Computed values

Within vdW-DF-cx, a two-dimensional structure of rhombohedral Bi1 Sb1 Se4 Sn1 in R3m, rhombohedral (number of layers: 1) (remark: doubtful) is found to have an EA of 5.07 eV.

the (11-20) rhombohedral Al1 As1 In1 Sb1 surface in R3m, rhombohedral (8.7 Å slab) was studied in DFT (PBE), where its surface formation energy equals 0.34 J m-2.

orthorhombic Mo1 S1 Se3 W1 in Pmn21, orthorhombic was studied in r2SCAN+D3(BJ), where its directionally averaged hole effective mass (harmonic mean) equals 0.858 m0, its isotropic shear modulus μ (Hill approximation) equals 38.64 GPa, its Hill Young's modulus E_H equals 93.63 GPa and its Poisson's ratio ν_H in the Hill approximation equals 0.212.

Within DFT (r2SCAN), the (010) monoclinic C3 Si5 surface in Cm, monoclinic (8.0 Å slab) (remark: doubtful: the cells may differ in a second way, such as a distortion that only some of them made, so their differences needn't come from the stated change) is found to have an IP of 4.67 eV.

trigonal As2 Ga6 P1 Sb3 in P31m, trigonal was studied in DFT (PBE), where its mean atomic volume equals 26.3 Å3/atom.

Within DFT (r2SCAN), the (11-20) trigonal Ba1 Na2 S2 surface in P-3m1, trigonal (6.8 Å slab) is found to have an IP of 4.36 eV.

Within DFT (r2SCAN), nitrogen-site oxygen (O_{N}) (next to 1 In, 2 Sc and 3 Y) in tetragonal In1 N4 Sc1 Y2 in I-4m2, tetragonal (1-in-16 replacement) is found to have a calculated largest eigenvalue gap in the neighborhood of the Fermi level of 1.257 eV and a calculated HOMO-LUMO gap of 0.000 eV.

Within PBEsol+D3(BJ), chalcopyrite CuGaTe2 in I-42d is found to have a calculated energy band gap of 0.29 eV. Measurements on CuGaTe2 (I-42d) find a band gap of 1.23 eV (chalcopyrite).

Within DFT (LDA), a two-dimensional structure of rhombohedral molybdenum disulfide (3 monolayers) (remark: doubtful) is found to have an IP of 5.53 eV. Experimentally, MoS2 (2H monolayer, P63/mmc) has an ionisation energy of 6.02 eV (monolayer, UPS).

MgCdGa4O8 in F-43m was studied in DFT (LDA), where its isotropic shear modulus μ (Hill approximation) equals 66.60 GPa, its Hill Young's modulus E_H equals 178.3 GPa, its highest zone-center phonon frequency of the computed cell equals 752.8 1/cm, its Poisson's ratio ν_H in the Hill approximation equals 0.339, its polycrystalline P-wave velocity equals 6.761 km/s and its transverse sound velocity v_t of the polycrystalline aggregate equals 3.340 km/s.

Within PET-OMat-S (machine-learned potential), monoclinic Ge1 Mg2 N4 Sn1 in Pc, monoclinic is found to have a mean atomic volume of 13.2 Å3/atom.

Within DFT (PBE), fluorine-site sulfur (S_{F}) in fluorite calcium fluoride (1-in-16 replacement) is found to have a total spin magnetic moment of the cell of 1 Bohr magnetons and a largest on-site spin moment of 0.820 Bohr magnetons.

TaSiC2 in P3m1 was studied in LAK, where its N(E) within ~0.4 eV of E_F equals 0.200 states/eV per atom.

Gallium-site silicon (Si_{Ga}) in rhombohedral Al1 Ga1 S3 in R-3, rhombohedral (25% Si substitution) was studied in DFT (PBEsol), where its a-axis length equals 6.052 Å, its lattice constant c equals 16.46 Å, its average distance from the dopant site to its 6 nearest neighbors equals 2.408 Å and its ΔV_atom/V_atom equals -0.562 %.

α-alumina in R-3c, rhombohedral was studied in DFT (PBEsol), where its a-axis length equals 4.775 Å, its lattice constant c equals 13.01 Å, its density equals 3.954 g/cm^3, its ⟨d_NN⟩ equals 1.862 Å and its average bond length from Al to its 6 closest atoms equals 1.918 Å. Experimentally, it has a = 4.758 Å (sapphire) and a density of 3.99 g/cm³ (hexagonal-rhombohedral, ceramic).

The (010) surface of SrSnS3 in Pnma (3.9 Å film) was studied in PBE0@PBE, where its IP equals 7.65 eV.